Calculated properties

Calculations on Ba2FeO3 (space group Immm) with r2SCAN-L yield a density of states within about 0.2 eV of the Fermi energy of 0.180 states/eV per atom, an electron spin polarization in an energy window around E_F of -38.61 % and a max. atomic spin moment m_s of 2.789 μB. With OFR2, we obtain for Au5Sn2 (space group P4/mmm) a density of states within about 0.2 eV of the Fermi energy of 0.282 states/eV per atom. Calculations on TaRu3Ge2 (space group P4/mmm) (-0.8% uniaxial strain along [001]) with LDA yield a density of states within about 0.2 eV of the Fermi energy of 0.558 states/eV per atom. With HISS, we obtain for TiWPtAl5 (space group Pmm2) a density of states within about 0.2 eV of the Fermi energy of 0.373 states/eV per atom. With HSE06, we obtain for Au2In (space group I4/mmm) (on the lattice of Au2Al) a density of states within about 0.2 eV of the Fermi energy of 0.192 states/eV per atom and an average band velocity magnitude at E_F of 14.45 10⁵ m/s. With r2SCAN, we obtain for Cu3TiS2Te2 (space group Cmm2) a density of states within about 0.2 eV of the Fermi energy of 0.554 states/eV per atom. With OFR2, we obtain for BaSr2Zn (space group P4mm) a density of states within about 0.2 eV of the Fermi energy of 1.105 states/eV per atom. With TM, we obtain for B4N2PAs (space group R3m) (-0.5% uniaxial strain along [0001]) a density of states within about 0.2 eV of the Fermi energy of 0.031 states/eV per atom. Calculations on InGaNBi (space group Pm) with HISS yield a density of states within about 0.2 eV of the Fermi energy of 0.184 states/eV per atom. Calculations on HfWZn4 (space group F-43m) with PBEsol yield a density of states within about 0.2 eV of the Fermi energy of 0.447 states/eV per atom. Calculations on 1T-VS2 (space group P-3m1) (+3.38% shear strain between [11-20] and [0001]) with LDA (VWN) yield a density of states within about 0.2 eV of the Fermi energy of 0.849 states/eV per atom, an average band velocity magnitude at E_F of 2.647 10⁵ m/s and a max. atomic spin moment m_s of 0.000 μB. Calculations on ZrAuCd4 (space group P6/mmm) (on the lattice of ZrAuZn4) with r2SCAN+SOC yield a density of states within about 0.2 eV of the Fermi energy of 0.378 states/eV per atom. With PBEsol, we obtain for GdTeSe2O (space group P4/nmm) (on the lattice of LaTeSe2O) a density of states within about 0.2 eV of the Fermi energy of 0.158 states/eV per atom, an electron spin polarization in an energy window around E_F of -1.79 % and a max. atomic spin moment m_s of 6.794 μB. With PBEsol, we obtain for AuGeSiP3 (space group Cm) (on the lattice of AgGeSiP3) a density of states within about 0.2 eV of the Fermi energy of 0.130 states/eV per atom. With SOGGA11, we obtain for ordered W0.5Mo2.5Al (space group P-4m2) a density of states within about 0.2 eV of the Fermi energy of 0.460 states/eV per atom. Calculations on Pd2AuIn4 (space group C2/m) (+4.5% shear strain between [010] and [001]) with PBEsol yield a density of states within about 0.2 eV of the Fermi energy of 0.399 states/eV per atom, a strain energy of 4.865 meV/atom and a shear stress component of 1.530 GPa. With HSE06, we obtain for L12 TaRh3 (-1.2% uniaxial strain along [110]) a density of states within about 0.2 eV of the Fermi energy of 0.333 states/eV per atom, an average band velocity magnitude at E_F of 7.028 10⁵ m/s, a strain energy of 3.115 meV/atom and a uniaxial stress (+ tensile, − compressive) of -5.847 GPa. Calculations on SrCo2Si2 (space group I4/mmm) (on the lattice of SrCo2Ge2) with PBEsol yield a density of states within about 0.2 eV of the Fermi energy of 0.613 states/eV per atom. With WC, we obtain for antiperovskite Co4N a density of states within about 0.2 eV of the Fermi energy of 1.358 states/eV per atom, an electron spin polarization in an energy window around E_F of -79.83 % and a max. atomic spin moment m_s of 1.912 μB. When Co4N (Pm-3m) is measured, the ordered moment is 1.48 μB (film, for Co, 300 K, XMCD). Calculations on Y2PtAu (space group P4/mmm) (on the lattice of Ca2PtAu) with HISS (remark: doubtful) yield a density of states within about 0.2 eV of the Fermi energy of 0.468 states/eV per atom and an average band velocity magnitude at E_F of 7.948 10⁵ m/s. Calculations on VP4 (space group C2/c) (-2.4% biaxial strain in the (100) plane, other dimensions held) with PBEsol yield a density of states within about 0.2 eV of the Fermi energy of 0.421 states/eV per atom, a strain energy of 16.38 meV/atom and a mean biaxial stress (tension positive) of -7.582 GPa. With vdW-DF-cx, we obtain for Pd4Cu3 (space group R3) a density of states within about 0.2 eV of the Fermi energy of 0.849 states/eV per atom. Calculations on Rh2Ni3 (space group Immm) with PBEsol yield a density of states within about 0.2 eV of the Fermi energy of 1.913 states/eV per atom, an electron spin polarization in an energy window around E_F of -2.41 %, a modulus of rigidity (Hill average) of 101.5 GPa, a polycrystalline Young's modulus (Hill) of 263.8 GPa, a max. atomic spin moment m_s of 0.409 μB and a Poisson's ratio ν_H in the Hill approximation of 0.300. With PBEsol+SOC, we obtain for ScRhNi2 (space group P4/mmm) (on the lattice of ScRhPt2) a density of states within about 0.2 eV of the Fermi energy of 1.222 states/eV per atom, a max. atomic spin moment m_s of 0.423 μB and a maximum absolute local orbital moment of 0.041 μB.